Al₃P₂As in No. 156, [0001] axis strained uniaxially by -0.5% by PBE+D3(BJ) => volume 21.0 Å^3/atom
niobium palladium phosphide Nb₄Pd₃P₈ in No. 115, 12 GPa by SevenNet-0 (machine-learned potential) => volume 14.6 Å^3/atom
D022 TaAl₃, [110] axis strained uniaxially by +2% by LDA => volume 15.4 Å^3/atom [experimental value: unstrained TaAl3 (I4/mmm): volume 15.75 Å³/atom (293 K, diffraction)]
ordered Ni₃Ga₀.₅Al₀.₅ in No. 123, ε_biax = -1.5% in the (001) plane by PET-OMat-S (machine-learned potential) => volume 11.2 Å^3/atom
ordered Ge₀.₂Si₀.₈ in No. 166, [11̄00] axis strained uniaxially by +0.75% by optB88-vdW => volume 21.1 Å^3/atom
HfGeO₄ in No. 113, ε_biax = +2.4% in the (001) plane by PBEsol => volume 11.2 Å^3/atom [experimental value: unstrained HfGeO4 (I41/a): volume 10.34 Å³/atom (diffraction)]
lead hafnium oxide PbHfO₃ in No. 99 by MACE-MPA-0 (machine-learned potential) => volume 14.6 Å^3/atom [experimental value: PbHfO3 (Pbam): volume 13.97 Å³/atom (diffraction)]
MnNi3Al2 in P4/mmm, -2.25% uniaxial strain along [100] by PBEsol => volume 11.7 Å^3/atom